Task: estimate the DFT (PBEsol) result for Mn2Co3Al (space group Cmmm, No. 65).
Answer: computed energy band gap 0.00 eV

Q: What does TASK give for yttrium triiodide (YI3) (space group P63/m, No. 176)?
A: The computed energy band gap is 3.34 eV.

Q: What does HSE06 hybrid DFT give for Cr5B3 (space group I4/mcm, No. 140) (+3.38% shear strain between [001] and [100])?
A: The computed energy band gap is 0.00 eV.
In the lab, unstrained Cr5B3 (I4/mcm) shows a band gap of 0 eV (metallic, no gap).

Q: What does HSE06 hybrid DFT give for SnPtS4 (space group P-4m2) (+2% uniaxial strain along [001])?
A: The computed energy band gap is 2.29 eV.

Task: estimate the HSE06 hybrid DFT result for Zn2GaAl (space group C2/m, No. 12) (+2.4% biaxial strain in the (001) plane, other dimensions held) (remark: doubtful: it relaxed to a cell whose proportions differ from the given one's by over 8%).
Answer: computed energy band gap 0.00 eV

Q: What does r²SCAN+D3(BJ) give for C20H12N4S4 (space group C2/c)?
A: The computed energy band gap is 1.34 eV.

Q: What does HSE06 hybrid DFT give for Sr4In3AuN4 (space group I4mm, No. 107)?
A: The computed energy band gap is 0.00 eV.

Q: What does HSE06 hybrid DFT give for BiCrCl6 (space group C2)?
A: The computed energy band gap is 3.19 eV.

Task: estimate the HISS result for Ni2AgCu5 (space group C2/m, No. 12) (+2% biaxial strain in the (010) plane, other dimensions held).
Answer: computed energy band gap 0.00 eV

Q: What does LC-ωPBE give for Sr3AsClBr2 (space group P4/mmm, No. 123) (+0.5% biaxial strain in the (001) plane)?
A: The computed energy band gap is 7.11 eV.

Task: estimate the WC result for BaCaSnBiO6 (space group F-43m, No. 216).
Answer: computed energy band gap 0.00 eV

Task: estimate the HSE06 hybrid DFT result for BaEu2Cu6Al3 (space group C2/m) (+3.6% biaxial strain in the (010) plane, other dimensions held).
Answer: computed energy band gap 0.00 eV

Q: What does GW (G0W0 from PBE) give for rock-salt NaCl (space group Fm-3m)?
A: The computed energy band gap is 8.04 eV.
In experiments on it, the band gap is 8.5 eV (rock-salt, approximate).

Task: estimate the GW (G0W0 from r²SCAN) result for C14H4Se12 (space group P-1, No. 2) (on the lattice of C14H4S12).
Answer: computed energy band gap 1.66 eV

Q: What does M05-2X give for Sb2Te3 (space group P-3m1)?
A: The computed energy band gap is 2.41 eV.
Measurements on Sb2Te3 (phase not stated) find a band gap of 0.3 eV (approximate value, p-type).

Q: What does HSE06 hybrid DFT give for CuIn4MnSe8 (space group R3m, No. 160)?
A: The computed energy band gap is 0.00 eV.

Task: estimate the HSE06 hybrid DFT result for TaCo3 (space group P63/mmc).
Answer: computed energy band gap 0.00 eV

Task: estimate the DFT (PBEsol) result for SrCaAsN (space group Cmcm, No. 63) (on the lattice of SrCaAuN).
Answer: computed energy band gap 0.00 eV

Q: What does HSE06 hybrid DFT give for InGaAl2O6 (space group Cm, No. 8)?
A: The computed energy band gap is 4.27 eV.

Q: What does r2SCAN meta-GGA give for Zr4CoGa (space group P4/mcc, No. 124)?
A: The computed energy band gap is 0.00 eV.

Task: estimate the r2SCAN meta-GGA result for LiTiRhSn (space group F-43m, No. 216) (on the lattice of LiZrRhSn).
Answer: computed energy band gap 1.09 eV

Q: What does HSE06 hybrid DFT give for ZrTiSi3 (space group Cmmm, No. 65)?
A: The computed energy band gap is 0.00 eV.

Q: What does PBEsol+D3(BJ) give for InGa5AsSb5 (space group P3m1, No. 156) (-1.2% uniaxial strain along [0001])?
A: The computed energy band gap is 0.00 eV.

Task: estimate the HSE06 hybrid DFT result for manganese aluminium boride MAB phase (space group Cmmm, No. 65).
Answer: computed energy band gap 0.00 eV
Experimentally, it has a band gap of 0 eV (metallic, no gap).